With rVV10, we obtain for NaIn(TeO₃)₂ (space group Pbca) a ΔHf of -1.4 eV atom⁻¹. Experimentally, Ni3P (I-4) has a = 8.954, c = 4.386 Å (tI32). Calculations on Ni3P (space group I-4) with AM05 yield a cell length a of 8.823 Å and a cell parameter along the c axis of 4.318 Å. Experimentally, LuB2 (P6/mmm) has a volume of 11.26 Å³/atom (diffraction). With revPBE, we obtain for AlB2-type lutetium diboride a mean atomic volume of 11 Å3/atom. In experiments on GdAlO3 (Pnma), the ordered moment is 6.1 μB (for Gd, below 0.83 of the Néel temperature, neutron diffraction). Calculations on orthorhombic gadolinium aluminate with DFT-PBEsol yield a spin magnetic moment of Gd of 6.79 μ_B.